C5H4N2O2 [P21/m], -1% axial strain in the [010] direction | PET-OMAD-S+D3(BJ) (machine-learned potential) | volume 9.3 Å^3/atom; vs expt.: unstrained C5H4N2O2 (P21/m): volume = 10.17 Å³/atom (293 K, diffraction)
La4SbP2Se [P2/m] | DFT (PBEsol) | volume 28.5 Å^3/atom
Hf2Zr2N3 [R3m], +0.8% axial strain in the [0001] direction | DFT (PBEsol) | volume 13.3 Å^3/atom
Ru3Co2Si5 [R-3m] | DFT (PBEsol) | volume 11.8 Å^3/atom
Al5Cd [Pmma] | r2SCAN meta-GGA | volume 17.4 Å^3/atom
WTiS2Se2 [P-6m2] | DFT-LDA | volume 18.4 Å^3/atom
ZnN6 [C2], at p = 4 GPa | r2SCAN meta-GGA | volume 11.8 Å^3/atom
IrMoO5 [Amm2], at 4 GPa | PET-OMat-S (machine-learned potential) | volume 13.1 Å^3/atom
K2AgCuTe2 [P-6m2] | AM05 | volume 29.7 Å^3/atom
V2Mo5 [C2/m] | OFR2 | volume 14.7 Å^3/atom
AlGeS3 [P-31m] | PET-OMAD-S+D3(BJ) (machine-learned potential) | volume 18.9 Å^3/atom
CuGe2As3 [Cc], at p = 2 GPa | r2SCAN meta-GGA | volume 21.4 Å^3/atom
YNi2TaO6 [R3] | r2SCAN meta-GGA | volume 11.4 Å^3/atom
IrCu4Ag [P3m1], +1% axial strain in the [11-20] direction | HISS | volume 13.4 Å^3/atom
Ag4Au4Al [Cm], -1% biaxial strain in the (001) plane | PET-MAD-S 1.6 (machine-learned potential) | volume 17.2 Å^3/atom
FePtNi4 [Cmmm] | EAM (force field) | volume 11.3 Å^3/atom
SrO [P63/mmc], +1% biaxial strain in the (11-20) plane | DFT-LDA | volume 16.3 Å^3/atom; vs expt.: unstrained SrO (Fm-3m): volume = 17.01 Å³/atom (diffraction)
Ba3NbO5 [Immm] | MACE-MPA-0 (machine-learned potential) | volume 18.5 Å^3/atom
Sr2IrPt3In4 [P-4m2] | HSE06 hybrid DFT | volume 23.0 Å^3/atom
Pb3Hg2Te5 [R-3m] | DFT (PBEsol) | volume 30.8 Å^3/atom
Cu2NF [I41/amd] | SevenNet-l3i5 (machine-learned potential) | volume 10.6 Å^3/atom
NbAu2 [P6/mmm], +3% biaxial strain in the (0001) plane | rMS-RPBEl | volume 17.8 Å^3/atom; vs expt.: unstrained NbAu2 (P6/mmm): volume = 16.69 Å³/atom (diffraction)
Rb2PbCd2Se4 [C2/m], at 2 GPa | MACE-MPA-0 (machine-learned potential) | volume 30.3 Å^3/atom
ScSeCl [Pmmn] | optPBE-vdW | volume 25.5 Å^3/atom